First-principles data

| Compound | Symmetry | experimental value | Functional | Bulk modulus B [GPa] |
|---|---|---|---|---|
| Zr₄CdN₃ | P6₃/mmc | - | r²SCAN | 173 |
| Ir₂CeB | I4₁/amd | - | r²SCAN | 192 |
| BiAl₂Sb | I-42d | - | r2SCAN+rVV10 | 52 |
| In₄GeSb₂Te | I-42m | - | r²SCAN | 43 |
| LaMg4Cu | P-62m | - | r²SCAN | 46 |
| Er2PdAl3 | P63/mmc | - | r²SCAN | 100 |
| RbAg3Cd2 | P6/mmm | - | r²SCAN | 45 |
| Co₃Ti₇ | P6₃mc | - | r²SCAN | 136 |
| Mg4HgS5 | Cmc21 | - | r²SCAN | 59 |
| FeB-type CuY | Pnma | CuY (Pm-3m): bulk modulus = 70.1 GPa (single crystal, from measured single-crystal elastic constants) | r²SCAN | 72 |
| Be₂MgAs₂ | P-3m1 | - | r²SCAN | 82 |
| NiCaGe | P4/nmm | - | r²SCAN | 66 |
| VTi₂Te₄ | C2/m | - | r²SCAN | 53 |
| VHfGe | I4/mmm | - | r²SCAN | 142 |
| Pb16RhTi15O48 | I4mm | - | r²SCAN | 77 |
| Sc2O3 | R-3 | Sc2O3 (Ia-3): bulk modulus = 189 GPa (powder, equation of state) | r²SCAN | 181 |
| Ge₂Se | Cmcm | - | r2SCAN+D4 | 35 |
| NiLaB₃O₇ | Cmme | - | r2SCAN+U | 208 |
| GaFeTeO₆ | P-31c | - | r²SCAN | 187 |
| Pd₃₂IrFe₃₁ | I4/mmm | - | r²SCAN | 177 |
| W₄Nb₅ | I4/mmm | - | r²SCAN | 229 |
| Sc₄Sb₂O | I4/mmm | - | r2SCAN+rVV10 | 94 |
| NiPrSi₂ | Cmcm | - | PBEsol | 125 |
| CoZrSi | Pnma | - | r²SCAN | 165 |
| Sc₅N₄ | C2/m | - | PBEsol | 170 |
| Ti₅HfC₃ | C2/m | - | r²SCAN | 190 |
| Mn6Co5Ge | Cmmm | - | r²SCAN | 104 |
| H₃O₇UV | P2₁/c | - | r2SCAN+rVV10 | 46 |
| ScRbO₂ | P6₃/mmc | - | r²SCAN | 106 |
| SnY₅Te₅ | C2/m | - | r2SCAN+rVV10 | 52 |
| ordered BeGe₀.₅Si₀.₅P₂ | I-4 | - | r²SCAN | 95 |
| Pt₅Pr | P6/mmm | - | r2SCAN+rVV10 | 208 |